When Cd5BeSe6 [P-3m1] is calculated with PET-OMAD-S (machine-learned potential), the atomic volume is 21.0 Å³ per atom.
We ran PBE on monoclinic nickel cobalt sulfide NiCo₂S₄ [C2/m, #12] and found that its atomic volume is 14.1 Å³ per atom.
We ran PBE on Ag3Cu3Bi2 [Pmm2] and found that its largest Ag–ligand distance in the first coordination shell is 3.330 Å.
We ran PBE0@PBE on defect chalcopyrite Al₂CdS₄ [I-4, #82] ((110) biaxial strain, ε = +1.2%) and found that its calculated Eg (direct) is 4.572 eV. As measured, unstrained Al2CdS4 (I-4) has a band gap of 3.82 eV (single crystal, 295 K, transmittance and reflectance).
When trigonal indium gallium nitride InGaN₂ [P3m1, #156] is calculated with CHGNet 0.3.0 (machine-learned potential), the Hill shear modulus is 40.64 GPa, the Hill-averaged Young's modulus is 110.2 GPa, the elastic stiffness constant C11 is 183.1 GPa, the elastic stiffness constant C12 is 107.7 GPa, the elastic stiffness constant C13 is 85.88 GPa and the elastic stiffness constant C33 is 215.0 GPa.
When orthorhombic cesium copper chloride CsCuCl₂ [Cmcm, #63] is calculated with r²SCAN, the electron band mass is 0.37 m₀.
When monoclinic Au-Cu-Sn compound AuCu₃Sn₄ [C2, #5] ((001) biaxial strain, ε = +0.5%) is calculated with PET-MAD-S 1.6 (machine-learned potential), the atomic volume is 19.9 Å³ per atom.
When rhombohedral V₂CN [R-3m, #166] is calculated with PBE, the density of states within about 0.2 eV of the Fermi energy is 0.561 states/eV per atom and the Fermi velocity averaged over the Fermi surface is 3.696 10⁵ m/s.